Simulation summary

We ran WC on tetragonal CaRu<sub>2</sub>BGe<sub>2</sub> (P4/mmm) and found that its DOS within ~0.2 eV of E<sub>F</sub> is 0.368 states/eV per atom.
When cubic TiTa<sub>2</sub>Mo (F-43m) is calculated with rMS-RPBEl, the formation energy is 0.00 eV per atom.
We ran HSE06 on HgMg5Se4Te2 (P3m1) and found that its mean atomic volume is 29.1 Å^3/atom.
We ran PBEsol on trigonal sodium hexafluoroiridate(IV) (P-31m) (5 GPa) and found that its DOS within ~0.2 eV of E<sub>F</sub> is 0.822 states/eV per atom, its spin polarization near the Fermi level is -97.94 % and its maximum local spin moment is 0.547 Bohr magnetons.
We ran sX-LDA on rhombohedral K<sub>5</sub>CuSb<sub>2</sub> (R-3m) and found that its theoretical minimum direct band gap is 1.008 eV.
When trigonal VSn<sub>4</sub>Te<sub>10</sub> (P-3m1) (uniaxial strain ε = -2% along [11-20]) is calculated with HISS, the theoretical band gap is 0.00 eV.
We ran PBEsol+SOC on rhombohedral cobalt (R-3m) and found that its magnetization M is 1.61 Bohr magnetons per atom. Experiment gives Co (P63/mmc) a saturation moment per atom of 1.73 μB (bulk value).
When tetragonal Zr<sub>5</sub>Ni<sub>2</sub>Ag (P-4m2) is calculated with PBEsol, the mean atomic volume is 18.1 Å^3/atom.
We ran HSE06 on HfRhPb (Pnma) (-0.75% uniaxial strain along [100]) and found that its DOS within ~0.4 eV of E<sub>F</sub> is 0.452 states/eV per atom.
When hexagonal LaDyNi<sub>4</sub>Ga<sub>2</sub> (P-6m2) is calculated with PET-OMat-S (machine-learned potential) (remark: without LO-TO splitting), the highest phonon wavenumber at q = 0 (without LO–TO splitting) is 239 cm-1.
When rhombohedral LiZnIn<sub>2</sub> (R-3m) is calculated with r2SCAN, the DOS within ~0.2 eV of E<sub>F</sub> is 0.356 states/eV per atom.
We ran PBEsol on tetragonal Ba<sub>2</sub>Ni<sub>2</sub>Pd<sub>2</sub>Sb<sub>3</sub> (I-4m2) and found that its bulk modulus is 76 GPa.
We ran rVV10 on monoclinic CH<sub>3</sub>Cl (P2<sub>1</sub>/c) (2 GPa) and found that its unit-cell edge length a is 3.693 Å, its unit-cell parameter b is 8.470 Å, its length of lattice vector c is 6.736 Å, its ρ is 1.633 g/cm³, its mean NN distance is 1.234 Å and its min. Cl–1NN distance is 1.806 Å.
We ran MS-PBEl on tetragonal Ti<sub>3</sub>Mo<sub>4</sub> (I4/mmm) (-0.8% isotropic strain within the (001) plane) and found that its DOS within ~0.2 eV of E<sub>F</sub> is 1.010 states/eV per atom.
We ran rev-vdW-DF2 on trigonal Hf<sub>2</sub>SnSe<sub>3</sub>Te<sub>3</sub> (P3m1) (remark: doubtful: the average over energy may be far from the value at the Fermi level itself, and can even change the other way) and found that its DOS within ~0.2 eV of E<sub>F</sub> is 0.316 states/eV per atom.
When Li2GaMnSe4 (P2/m) (spins alternating (010) planes) is calculated with r2SCAN (remark: doubtful: it includes the strain energy of another functional's geometry), the total energy relative to the ferromagnetically initialized calculation is 145.0 meV per Mn atom.
We ran PBEsol on monoclinic Fe<sub>3</sub>PtNi<sub>4</sub> (C2/m) (-1.5% isotropic strain within the (010) plane) and found that its mean atomic volume is 11.3 Å^3/atom.
We ran TM on tetragonal TiNbWRu<sub>3</sub> (P4mm) and found that its formation energy is -0.24 eV per atom.
We ran r2SCAN on hexagonal Hf<sub>6</sub>CoSe<sub>2</sub> (P-62m) (uniaxial strain ε = +0.8% along [1-100]) and found that its mean atomic volume is 18.7 Å^3/atom.
We ran MACE-MPA-0 (machine-learned potential) on trigonal MgLaNi<sub>2</sub>Al<sub>2</sub> (P-3m1) and found that its wavenumber of the lowest-lying optical phonon at the Brillouin zone centre (negative if imaginary) is 66.80 cm-1.
We ran HSE06+D3 on triclinic C<sub>18</sub>H<sub>16</sub>Cl<sub>2</sub>N<sub>4</sub>Pd (P-1) (1.5 GPa) (remark: doubtful) and found that its harmonic average of the effective mass of holes over crystal directions is 2.076 m₀.
We ran r2SCAN on rhombohedral Mo<sub>3</sub>NbC<sub>2</sub>N<sub>2</sub> (R-3m) and found that its mean atomic volume is 10.5 Å^3/atom.
We ran r2SCAN on monoclinic TaNb<sub>10</sub> (C2/m) and found that its mean atomic volume is 18.0 Å^3/atom.
We ran rev-vdW-DF2 on cubic BF<sub>2</sub> (Fm-3m) and found that its mean atomic volume is 9.2 Å^3/atom. Experimentally, BF2 (P21/c) has a volume of 14.07 Å³/atom (diffraction).